Simulation summary

Within SevenNet-0 (machine-learned potential), BaPt2Zn2 (space group I4/mmm, No. 139) is found to have a volume of 21.3 Å³/atom.
Within GGA-PBEsol, L12 Mn3Ge is found to have a volume of 11.6 Å³/atom.
Fr6Te2SeS (space group P3) was studied in GGA-PBEsol, where its volume equals 47.3 Å³/atom.
AgCuSc2Se4 (space group I-42m, No. 121) was studied in HISS+SOC, where its volume equals 26.0 Å³/atom.
Co2Pd5Pt (space group I4/mmm, No. 139) was studied in EAM (force field), where its volume equals 13.9 Å³/atom.
BN (space group F-43m) was studied in LDA, where its volume equals 5.8 Å³/atom. Measurements on it find a volume of 5.91 Å³/atom (diffraction).
Ba2Sr3Pd (space group Immm, No. 71) (-1.6% isotropic strain within the (001) plane) was studied in HSE, where its volume equals 50.8 Å³/atom.
Within r²SCAN, RbLiZnF6 (space group P312, No. 149) is found to have a volume of 15.4 Å³/atom.
Within vdW-DF3-opt1, Hf3ZrN (space group Pm-3m, No. 221) is found to have a volume of 17.8 Å³/atom.
Within LDA, ZnCuSi (space group F-43m, No. 216) is found to have a volume of 14.4 Å³/atom.
Within r²SCAN-L, RuGe (space group Pm-3m, No. 221) is found to have a volume of 13.9 Å³/atom.
Within GAM, NiPtAl2 (space group P4/mmm, No. 123) (uniaxially strained by -1.6% along [001]) is found to have a volume of 13.5 Å³/atom.
Within HSE06+D3(BJ), SiGe3S6Se2 (space group P1, No. 1) is found to have a volume of 25.2 Å³/atom.
Within LDA, Mg3Pd2Cu (space group P4/mmm, No. 123) is found to have a volume of 14.8 Å³/atom.
wurtzite CdSe (-2% isotropic strain within the (10-10) plane) was studied in r²SCAN, where its volume equals 28.4 Å³/atom. Experimentally, unstrained CdSe (P63mc) has a volume of 28.05 Å³/atom (diffraction).
Within HSE, BaAg2SiS2Te2 (space group C2) (+1.6% biaxial strain in the (001) plane) is found to have a volume of 28.7 Å³/atom.